Simulation summary

We ran r²SCAN on YPd2Ga2 (space group No. 139) and found that its field gradient Vzz (Ga) is -2.69 ×10²¹ V/m², its field gradient's asymmetry (Ga) is 0.00, its quadrupole coupling size (Ga) is 11.1 MHz and its highest NQR line (Ga) is 5.57 MHz.
We ran r²SCAN on TlLaW2O8 (space group No. 12) and found that its distance to the next valence band is 0.68 eV.
When Cs3PdH7 (space group No. 127) is calculated with r2SCAN shifted to the HSE06 gap, the refractive index at long wavelengths is 1.82, the electronic permittivity is 3.30, the refractive index at 589 nm is 1.87, the birefringence at long wavelengths is 0.019, the birefringence at 589 nm is 0.022 and the Abbe number is 19.
We ran r2SCAN+rVV10 on SnTe2 (space group No. 122) and found that its energy above hull is 64 meV/atom, its cohesive energy is 2.96 eV/atom, its density is 5.51 g/cm³ and its formation energy with spin-orbit coupling is -0.132 eV/atom.
We ran r2SCAN+rVV10 on Tl4SeCl2 (space group No. 122) and found that its nearest neighbours (Tl–Cl) is 3.08 Å and its nearest neighbours (Tl–Se) is 3.09 Å.
We ran r²SCAN on Y2SiO4(CO3) (space group P-1) and found that its field gradient Vzz (Si) is 1.91 ×10²¹ V/m², its field gradient's asymmetry (Si) is 0.44, its field gradient Vzz (C) is 3.09 ×10²¹ V/m² and its field gradient's asymmetry (C) is 0.10.
We ran r²SCAN on TiGe (space group Pnma) and found that its theoretical band gap is 0.00 eV.
We ran r2SCAN+rVV10 on Ca2Ge2Bi (space group No. 127) and found that its quadrupole coupling size (Ge) is 45.5 MHz, its highest NQR line (Ge) is 7.52 MHz, its field gradient Vzz (Bi) is -84.2 ×10²¹ V/m², its field gradient's asymmetry (Bi) is 0.00, its quadrupole coupling size (Bi) is 859 MHz and its highest NQR line (Bi) is 143 MHz.
We ran r²SCAN on La5RuSi2 (space group No. 55) and found that its plasma frequency is 2.15 eV, its rms Fermi velocity is 2.38 ×10⁵ m/s, its resistivity times mean free path is 27.5 ×10⁻¹⁶ Ω m², its lowest plasma frequency is 1.99 eV, its highest plasma frequency is 2.40 eV and its resistivity times mean free path along best axis is 22.1 ×10⁻¹⁶ Ω m².
When Y3Ni2Ge7 (space group Cmmm) is calculated with r²SCAN, the reflectance (450 nm) is 55 %, the reflectance (550 nm) is 59 %, the reflectance (633 nm) is 64 % and the reflectance (650 nm) is 64 %.
When YNbB4 (space group P6/mmm) is calculated with r²SCAN, the states at the Fermi level per eV per atom of its element (Y 4d) is 0.24, the states at the Fermi level per eV per atom of its element (Nb 4d) is 0.45 and the states at the Fermi level per eV per atom of its element (B 2p) is 0.063.
We ran r²SCAN on zircon-type SmVO4 and found that its bulk modulus is 134 GPa. Experimentally, it has a bulk modulus of 129 GPa (powder, high-pressure X-ray diffraction in methanol-ethanol-water).
When ScPt2Ga (space group P63/mmc) is calculated with r²SCAN, the interband ε2 (0.5 eV) is 63, the interband ε2 (0.75 eV) is 45, the interband ε2 (1 eV) is 35, the interband ε2 (1.25 eV) is 15, the interband ε2 (1.5 eV) is 13 and the interband ε2 (2 eV) is 15.
We ran r²SCAN on Ba3IrO6 (space group No. 128) and found that its mean Bader basin volume (Ba) is 23.8 Å³, its mean Bader basin volume (Ir) is 10.5 Å³ and its mean Bader basin volume (O) is 14.4 Å³.
When Sr2MgIn7 (space group No. 115) is calculated with r²SCAN, the interband ε2 (3 eV) is 17 and the interband ε2 (5 eV) is 3.4.
We ran r2SCAN+rVV10 on Au2SeBr3 (space group No. 2) and found that its elastic constant (C24) is 0.1 GPa, its elastic constant (C25) is -2.7 GPa, its elastic constant (C26) is -2.2 GPa, its elastic constant (C34) is 7.7 GPa, its elastic constant (C35) is -4.7 GPa and its elastic constant (C36) is -3.5 GPa.
When BiRhS (space group No. 198) is calculated with r²SCAN, the field gradient Vzz (S) is 1.31 ×10²¹ V/m², the field gradient's asymmetry (S) is 0.00, the quadrupole coupling size (S) is 2.20 MHz and the highest NQR line (S) is 1.10 MHz.
We ran HSE on LaRhGe2Si (space group No. 107) and found that its theoretical band gap is 0.00 eV.
When Bi3ScCr2O12 (space group No. 15) is calculated with r²SCAN, the electron density of states mass is 2.5 m_e, the effective density of conduction states at 300 K is 9.6e+19 per cm³, the distance to the next conduction band is 0.08 eV, the hole mass is 2.0 m_e, the hole density of states mass is 2.8 m_e and the effective density of valence states at 300 K is 1.2e+20 per cm³.
We ran r2SCAN+rVV10 on Ba6As3Br2Cl (space group No. 164) and found that its mean Bader charge (Ba) is 1.37 e, its mean Bader charge (As) is -1.87 e, its mean Bader charge (Br) is -0.86 e and its mean Bader charge (Cl) is -0.88 e.
We ran r2SCAN+U+rVV10 on Na2Mn2(C2O4)3·2H2O (space group No. 14) and found that its energy of formation is -1.48 eV/atom.
We ran r2SCAN with spin–orbit coupling on C5H4MgN2O5 (space group No. 4) and found that its valence spin splitting is 0.00 meV and its conduction spin splitting is 0.00 meV.
When Sr2AuIn (space group No. 123) is calculated with r²SCAN, the mean Bader basin volume (Sr) is 20.7 Å³, the mean Bader basin volume (Au) is 37.4 Å³ and the mean Bader basin volume (In) is 43.2 Å³.
When TbMn2O5 (space group No. 55) is calculated with r2SCAN+U (remark: 4f levels left out), the theoretical least direct gap is 1.80 eV. As measured, it has an optical gap of 1.7 eV (approximate, ellipsometry).